Computed values

| crystal | space group | case | functional | remark | top optical phonon [cm-1] | experimental value |
|---|---|---|---|---|---|---|
| hexagonal PdCo3 | P-6m2 | - | EAM (force field) | without LO-TO splitting | 301 | - |
| alpha-AlNaO2 | R-3m | - | DFT (PBE) | without LO-TO splitting | 651 | - |
| cubic AgCo2Ta | Fm-3m | - | DFT (PBE) | without LO-TO splitting | 229 | - |
| δ-HfN | - | -1.2% biaxial strain in the (001) plane | PET-OMat-S (machine-learned potential) | without LO-TO splitting | 506 | - |
| hexagonal GaInCu2O4 | P-6m2 | +0.75% uniaxial strain along [0001] | DFT (PBE) | without LO-TO splitting | 680 | - |
| tetragonal LiNaSe | P4/nmm | - | DFT (PBEsol) | without LO-TO splitting | 370 | - |
| Sn3N4 | I-43d | - | PBEsol+D3 | without LO-TO splitting | 666 | - |
| tetragonal ordered Hf0.5Zr0.5O2 | P-4m2 | -0.8% uniaxial strain along [110] | DFT (PBEsol) | without LO-TO splitting | 663 | - |
| trigonal ordered In0.5Ga0.5N | P3m1 | +1% biaxial strain in the (10-10) plane | DFT (PBEsol) | without LO-TO splitting | 633 | - |
| trigonal MoW2 | P-3m1 | -1.5% biaxial strain in the (0001) plane | DFT (PBE) | without LO-TO splitting | 238 | - |
| rhombohedral ordered PbSe0.5Te0.5 | R-3m | at 0.5 GPa | GFN1-xTB (tight binding) | without LO-TO splitting | 169 | - |
| tetragonal NiW | P4/mmm | +0.8% biaxial strain in the (001) plane | DFT-LDA | without LO-TO splitting | 223 | - |
| fluorite-type LuH2 | Fm-3m | - | DFT (PBEsol) | without LO-TO splitting | 1206 | highest zone-centre phonon 1200 cm⁻¹ (powder, Raman spectroscopy) |
| HgZn3Se2Te2 | Pmm2 | +1% uniaxial strain along [100] | DFT (PBEsol) | without LO-TO splitting | 208 | - |
| monoclinic Cd6S2SeTe3 | Cm | - | Stillinger-Weber (force field) | without LO-TO splitting | 354 | - |
| monoclinic MgSiO3 | C2/m | - | rigid-ion Morse (force field) | without LO-TO splitting | 924 | MgSiO3 (R-3): highest zone-centre phonon 802 cm⁻¹ (powder, 293 K, Raman spectroscopy) |